Simulation summary

compound	space group	system	theory	remark	result	measured
rock-salt HfN	Fm-3m	-	PBE	-	density of states within about 0.4 eV of the Fermi energy 0.305 states/eV per atom	-
niobium vanadium nitride NbVN$_{2}$	P3m1, #156	(11$\bar{2}$0) face, 7.7 Å thick film	WC	doubtful: it includes the strain energy of another functional's geometry	surface energy 1.75 J/m2	-
TaW$_{5}$Mo$_{2}$ intermetallic	Pm, #6	neutral tungsten vacancy (next to 2 Mo, 2 Ta and 4 W), 32-atom cell, chemical potentials of the pure elements	PBEsol	-	defect formation enthalpy ΔH$_{f}$ 4.04 eV	-
CdTeMoO$_{6}$	P$\bar{4}$2$_{1}$m, #113	atomically thin sheet, 2-layer stack	PBE+D3(BJ)	-	electron effective mass 1.11 m0	-
HgZnSSe	P3m1	neutral Zn-on-Hg antisite (site 4 of 4), 48-atom cell, from the pure elements	RPBE	doubtful: it includes the strain energy of another functional's geometry	defect formation enthalpy ΔH$_{f}$ -1.15 eV	-
In$_{4}$SbAs$_{3}$	P$\bar{4}$3m, #215	-	r²SCAN+D4	-	energy of mixing ΔE$_{mix}$ (reference states: InSb and InAs, both in space group F$\bar{4}$3m) 19.95 meV per atom	-
lutetium scandium fluoride LuSc$_{2}$F$_{9}$	Cmmm, #65	substitutional aluminum impurity at the scandium site, 1-in-4 replacement	PBEsol	-	energy of substitution 2.02 eV	-
PbSiO4	Pmn21	(100) surface, 9.0 Å film	PBE	-	WF 6.68 eV	-
barite-type barium selenate	-	(100) face, 13.7 Å thick film	PBE	-	E$_{vac}$ − E$_{VBM}$ 5.71 eV	-
TiPtSi	Pnma	-	r2SCAN	-	unit-cell edge length a 6.357 Å; b-axis lattice constant 3.794 Å; length of lattice vector c 7.351 Å	a = 6.336, b = 3.802, c = 7.337 Å (powder XRD, on the paper's own axes)
L12-ordered Cu$_{3}$Ag	-	-	PBEsol	-	density of states within about 0.4 eV of the Fermi energy 0.309 states/eV per atom	-
anosovite-type tantalum(V) nitride	-	(001) face, 15.5 Å thick film	LDA	-	calculated smallest direct gap 1.294 eV	-
HfTiMo$_{2}$S$_{4}$Te$_{4}$	P3m1, #156	-	LDA	doubtful: it includes the strain energy of another functional's geometry	formation enthalpy -0.89 eV/atom	-
CaF2-type cobalt disilicide	-	(111) face, 12.4 Å thick film	PBE	-	total density of states (TDOS) at E$_{F}$ 0.585 states/eV per atom	-
beta-copper mercury iodide	-	(101) face, 11.1 Å thick film	PBE	-	surface energy 0.06 J/m2	-
α-sodium disulfide	-	-	HSE06	-	calculated bandgap energy 1.94 eV	-